At the PET-OMat-S (machine-learned potential) level, trigonal Hf4Al2CN (P-3m1, no. 164) shows an atomic volume of 16.3 Å³ per atom.
According to PBE+D3(BJ), monoclinic HfSeTe (C2/m, no. 12) (-1.5% uniaxial strain parallel to [010]) has an atomic volume of 26.5 Å³ per atom.
According to PBE, cubic Au2Si (Fd-3m, no. 227) has a ρ_calc of 12.00 g/cm³, a mean NN distance of 2.901 Å, a cell parameter a of 7.760 Å and a mean Si-site bond distance (CN = 16) of 3.253 Å.
According to PBE, monoclinic Ge2Bi2Te5 (Cm, no. 8) (+1.6% biaxial (001) strain at constant perpendicular cell length) has a theoretical minimum direct band gap of 0.334 eV.
According to r2SCAN, wurtzite cadmium telluride (P63mc, no. 186) (remark: without LO-TO splitting) has a top zone-centre optical mode of 143 cm⁻¹. Experiment gives CdTe (F-43m) a highest zone-centre phonon of 141 cm⁻¹ (Raman scattering).
At the TASK level, CuAlCr4S8 (F-43m) (at 3 GPa) shows a theoretical VBM–CBM gap of 1.09 eV.
According to PBE, alpha-manganese(II) sulfate (spins antiparallel between neighbouring (001) planes) has a net magnetization of 0.00 μB per atom.
According to PET-OMat-S (machine-learned potential), monoclinic Ta2TiVGe4 (P2/m, no. 10) (remark: without LO-TO splitting) has a top zone-centre optical mode of 285 cm⁻¹.